{"compound": "Ga3AlSb4", "space_group": "C222_1", "system": "neutral Ga antisite on the Sb site (next to 2 Al and 2 Ga), calculated in a cell of 32 atoms", "method": "r2SCAN+D3(BJ)-ATM", "remark": "doubtful: the moment doesn't fit the electron count, so bands are partly filled on this k-mesh", "calculated maximum gap around the Fermi energy [eV]": 0.277, "calculated energy gap between occupied and unoccupied states [eV]": 0.000}
{"compound": "K3PdH5", "space_group": "P4/mbm", "system": "Ag substituting for K (10-fold site), sublattice concentration 1/12", "method": "r²SCAN", "calculated maximum gap around the Fermi energy [eV]": 3.432, "calculated energy gap between occupied and unoccupied states [eV]": 3.432}
{"compound": "Ca5VO6", "space_group": "C2/m", "system": "neutral vacancy on the Ca sublattice (site 1 of 3), calculated in a cell of 36 atoms", "method": "PBEsol", "remark": "not the ground state", "calculated maximum gap around the Fermi energy [eV]": 2.269, "calculated energy gap between occupied and unoccupied states [eV]": 0.000}
{"compound": "cesium lead bromide", "space_group": "Cmcm", "system": "S substituting for Br (4-fold site), sublattice concentration 1/18", "method": "r2SCAN+rVV10", "calculated maximum gap around the Fermi energy [eV]": 2.503, "calculated energy gap between occupied and unoccupied states [eV]": 0.000}
{"compound": "RbCl2F", "space_group": "P4/mmm", "method": "HSE06", "calculated maximum gap around the Fermi energy [eV]": 4.160, "calculated energy gap between occupied and unoccupied states [eV]": 4.160}
{"compound": "GaB4P4Sb", "space_group": "I-4", "method": "B3LYP", "calculated maximum gap around the Fermi energy [eV]": 2.295, "calculated energy gap between occupied and unoccupied states [eV]": 2.295}
{"compound": "MgZn5S5Se", "space_group": "P3m1", "system": "neutral Zn antisite on the Mg site, calculated in a cell of 48 atoms", "method": "optPBE-vdW", "calculated maximum gap around the Fermi energy [eV]": 1.457, "calculated energy gap between occupied and unoccupied states [eV]": 1.457}
{"compound": "TlAsTe2", "space_group": "R3m", "system": "neutral vacancy on the Tl sublattice, calculated in a cell of 28 atoms", "method": "HSE06", "calculated maximum gap around the Fermi energy [eV]": 0.901, "calculated energy gap between occupied and unoccupied states [eV]": 0.000, "measured": "undoped TlAsTe2 (amorphous): optical gap 0.62 eV (300 K)"}
{"compound": "MgMoF5", "space_group": "C2/c", "system": "neutral vacancy on the F sublattice (site 1 of 3), calculated in a cell of 28 atoms", "method": "GW (G0W0@r2SCAN)", "remark": "not the ground state; doubtful: the run may have ended in a false, metastable or unconverged electronic or spin state", "calculated maximum gap around the Fermi energy [eV]": 2.957, "calculated energy gap between occupied and unoccupied states [eV]": 2.957}
{"compound": "SnSi4", "space_group": "C2/m", "method": "vdW-DF-cx", "calculated maximum gap around the Fermi energy [eV]": 0.232, "calculated energy gap between occupied and unoccupied states [eV]": 0.232}
{"compound": "chalcopyrite cadmium germanium phosphide", "system": "Si substituting for Cd, sublattice concentration 1/10", "method": "r²SCAN", "calculated maximum gap around the Fermi energy [eV]": 0.882, "calculated energy gap between occupied and unoccupied states [eV]": 0.000, "measured": "undoped CdGeP2 (I-42d): band gap 1.7 eV (single crystal, absorption edge and electroreflectance)"}
{"compound": "beta-magnesium molybdate", "system": "Sn substituting for Mo (site 2 of 2), sublattice concentration 1/4", "method": "HSE06", "calculated maximum gap around the Fermi energy [eV]": 2.062, "calculated energy gap between occupied and unoccupied states [eV]": 2.002, "total magnetization of the cell [Bohr magnetons]": 2, "largest single-site spin moment (m_max) [Bohr magnetons]": 0.741, "measured": "undoped MgMoO4 (C2/m): band gap 4.97 eV (single crystal, optical absorption edge)"}